Simulation summary

Cl6CsPtRb in F-43m, no. 216, at 6 GPa by DFT-LDA → atomic volume 21.6 Å3/atom
AgSb2Au in Cmmm, at 3 GPa by DFT (PBE) → atomic volume 22.8 Å3/atom
AlNb6Sb in Pm-3, no. 200 by LAK → atomic volume 19.0 Å3/atom
BiSbSe3 in Pnma, no. 62, -2% uniaxial strain along [010] by PBE+D3(BJ) → atomic volume 26.7 Å3/atom
AgCo2Sn in Fm-3m, no. 225 by PET-OMat-S (machine-learned potential) (remark: not the ground state) → atomic volume 14.5 Å3/atom
Cs2Mn4O7Zn2 in P42/mnm, no. 136 by PBE+U → atomic volume 15.6 Å3/atom
Al4Ba in I4/mmm, no. 139, at 4 GPa by PBE+D3(BJ) → atomic volume 21.5 Å3/atom
Al2GaInN4 in Pm, no. 6, +0.75% biaxial strain in the (010) plane by SevenNet-0 (machine-learned potential) → atomic volume 12.3 Å3/atom
CdMgO4Sn2 in Pm, no. 6 by DFT (PBE) → atomic volume 17.2 Å3/atom
CuGaS4Zn2 in I-42m, no. 121 by DFT (PBEsol) → atomic volume 18.7 Å3/atom; vs lab value: volume = 19.03 Å³/atom (299 K, diffraction)
cubic diamond (C) by r2SCAN meta-GGA → atomic volume 5.7 Å3/atom; vs lab value: volume = 5.67 Å³/atom (293 K, diffraction)
BiK4O5P in Amm2, no. 38 by PBEsol+D3 → atomic volume 20.9 Å3/atom
TaNbAl6 in C2/m by DFT (PBEsol) → atomic volume 15.6 Å3/atom
Pb2S2SeSn2Te in Pmm2, no. 25, +1% biaxial strain in the (001) plane by PET-MAD-S 1.6 (machine-learned potential) → atomic volume 30.1 Å3/atom
AsF6Li in R-3, no. 148, -2% uniaxial strain along [11-20] by DFT-LDA → atomic volume 10.3 Å3/atom
c-HfO2 by vdW-DF-C09 → atomic volume 10.7 Å3/atom; vs lab value: volume = 11.15 Å³/atom (diffraction)
CaPt5 in P6/mmm by DFT-LDA → atomic volume 17.5 Å3/atom
AlEu3FO4 in I4/mcm, no. 140 by PBE+U → atomic volume 14.6 Å3/atom
Zr3MoN4 in Cmmm by PET-OMat-S (machine-learned potential) → atomic volume 11.6 Å3/atom
O2Si in I4/mmm, no. 139, +1% biaxial strain in the (001) plane by Vashishta (force field) → atomic volume 17.6 Å3/atom; vs lab value: unstrained O2Si (P3221): volume = 12.54 Å³/atom (diffraction)
paraelectric hexagonal MnO3Y by SevenNet-0 (machine-learned potential) → atomic volume 13.1 Å3/atom; vs lab value: MnO3Y (P63cm): volume = 12.37 Å³/atom (180 K, diffraction)
O5Sb2 in P21/c, no. 14, -1.6% biaxial strain in the (100) plane by r2SCAN meta-GGA → atomic volume 11.2 Å3/atom; vs lab value: unstrained O5Sb2 (C2/c): volume = 11.37 Å³/atom (diffraction)
MgCdHF3 in Cmcm by PET-OMat-S (machine-learned potential) → atomic volume 13.1 Å3/atom
Hf3PbSe8 in Cmmm, no. 65, +1.5% uniaxial strain along [010] by DFT (PBEsol) → atomic volume 27.0 Å3/atom